{"formula": "NiAs-type NiBi", "xc": "WC", "near-Fermi-level density of states (DOS, window half-width ≈ 0.2 eV) [states/eV per atom]": 0.630}
{"formula": "rutile SnO2", "case": "at 4.5 gigapascals", "xc": "PET-MAD-S 1.6 (machine-learned potential)", "wavenumber of the lowest-lying optical phonon at the Brillouin zone centre (negative if imaginary) [cm⁻¹]": 103.6}
{"formula": "Sn3GeO8", "sg": "C2/m", "xc": "HSE06@PBE", "calculated band-gap energy [eV]": 2.70}
{"formula": "hexagonal WO3", "sg": "P6/mmm", "xc": "PBE", "Voigt–Reuss–Hill shear modulus [GPa]": 112.5, "E_Hill [GPa]": 278.5, "second-order elastic constant C11 [GPa]": 372.0, "second-order elastic constant C12 [GPa]": 86.91, "second-order elastic constant C13 [GPa]": 31.19}
{"formula": "lanthanum chromium germanide (LaCrGe3)", "sg": "P6_3/mmc", "case": "+3% [11-20] uniaxial strain", "xc": "PBE", "a [Å]": 6.228, "cell parameter along the c axis [Å]": 5.722, "volumetric mass density [g/cm³]": 6.941, "⟨dNN⟩ [Å]": 2.641, "minimum first-shell distance around Cr [Å]": 2.505, "maximum first-shell Cr–neighbour separation r_max [Å]": 2.537, "experimental value": "unstrained LaCrGe3 (P63/mmc): a = 6.2, c = 5.766 Å (single crystal, 295 K, single-crystal X-ray diffraction)"}
{"formula": "PtSeTe", "sg": "P3m1", "case": "at 2 gigapascals", "xc": "PBE+D3(BJ)", "density of states at the Fermi energy [states/eV per atom]": 0.356}
{"formula": "indium gold oxide (InAuO)", "sg": "Cmme", "xc": "PBEsol+U", "remark": "doubtful", "near-Fermi-level density of states (DOS, window half-width ≈ 0.2 eV) [states/eV per atom]": 0.068}
{"formula": "Ta6GaPb", "sg": "Pm-3", "xc": "PBE", "volume [Å3/atom]": 18.5}
{"formula": "gold copper indium oxide (AuCuIn2O4)", "sg": "C2/m", "case": "-0.8% [100] uniaxial strain", "xc": "PBEsol", "a [Å]": 11.99, "length of lattice vector b [Å]": 3.326, "cell parameter along the c axis [Å]": 5.729, "volumetric mass density [g/cm³]": 8.137, "⟨dNN⟩ [Å]": 1.987, "minimum first-shell distance around In [Å]": 2.173}
{"formula": "Al6PAs3Sb2", "sg": "P3m1", "case": "biaxially strained by +1.6% in the (10-10) plane, cell otherwise fixed", "xc": "PBE", "calculated minimum direct energy gap [eV]": 0.205}
{"formula": "barium strontium hafnium oxide (BaSrHf2O6)", "sg": "P4/mmm", "case": "at 3 gigapascals", "xc": "PBE", "a [Å]": 4.145, "cell parameter along the c axis [Å]": 8.289, "volumetric mass density [g/cm³]": 7.905, "⟨dNN⟩ [Å]": 2.234}
{"formula": "Ti-Ag compound Ti3Ag", "sg": "Pm-3m", "xc": "r2SCAN", "bulk modulus [GPa]": 121}